Calculated properties

| Compound | Space group | Functional | Average volume per atom [Å³/atom] | expt. |
|---|---|---|---|---|
| ordered Zr0.25Hf0.75O2 | #21 | MACE-MPA-0 (machine-learned potential) | 14 | - |
| TiO2 | #152 | rigid-ion Morse (force field) | 19 | TiO2 (P42/mnm): volume = 10.38 Å³/atom (diffraction) |